First-principles data

A 2D slab of CdSeMoO₆ (biaxial strain ε_∥ = +3%) was studied in r²SCAN (remark: doubtful), where its average electron effective mass equals 5.88 m_0.

FeB₃N₄ (No. 187) was studied in GFN1-xTB (tight binding), where its elastic stiffness c33 equals 18.66 GPa and its elastic stiffness c44 equals 0.87 GPa.

Au₃LiO₂ (No. 166) was studied in GGA-PBEsol, where its average electron effective mass equals 0.78 m_0.

SnGe₃Se₄ (No. 6) (under uniaxial strain of +1.5% in the [010] direction, other dimensions fixed) was studied in rev-vdW-DF2, where its ⟨d_NN⟩ equals 2.613 angstrom, its minimum distance from Ge to its nearest neighbors equals 2.559 angstrom and its largest Ge–ligand distance in the first coordination shell equals 2.644 angstrom.

Within LDA, InAlSc₈N₁₀ (No. 10) ((001)-plane biaxial strain: +1.5%) is found to have an average in-plane stress (tensile positive) of 7.354 GPa.

RbCs₅Br₆ (No. 10) was studied in GGA-PBE, where its a-axis length equals 9.753 angstrom, its lattice parameter b equals 4.360 angstrom, its c lattice constant equals 12.34 angstrom, its crystal density equals 4.101 g cm⁻³, its ⟨d_NN⟩ equals 3.745 angstrom and its β (conventional cell) equals 108.4 degrees.

RuBiO₃ (No. 161) was studied in PET-OMat-S (machine-learned potential), where its wavenumber of the lowest-lying optical phonon at the Brillouin zone centre (negative if imaginary) equals 80.77 cm-1.

Within GGA-PBEsol, GeBi2Te4 (I-4m2) is found to have an atomic volume of 32 Å³/atom. In experiments on GeBi2Te4 (R-3m), the volume is 29.61 Å³/atom (diffraction).

Within HSE06@PBE, ZrAl₂CaO₆ (No. 123) is found to have a calculated energy band gap of 3.7 eV.

Within GGA-PBEsol, WHfO₄ (No. 123) (-0.75% uniaxial strain parallel to [001]) is found to have an a-axis length of 3.545 angstrom, a c lattice constant of 4.831 angstrom, a crystal density of 11.66 g cm⁻³, a ⟨d_NN⟩ of 2.128 angstrom, a minimum distance from Hf to its nearest neighbors of 2.171 angstrom and a largest Hf–ligand distance in the first coordination shell of 2.171 angstrom.

A 2D slab of TiMo₂S₃Se₃ was studied in LDA (VWN), where its electronic DOS in a window of about ±0.2 eV centered on the Fermi energy equals 0.437 states/eV per atom.

4H-BaRuO3 (P63/mmc) was studied in HSE06, where its calculated energy band gap equals 0.0 eV.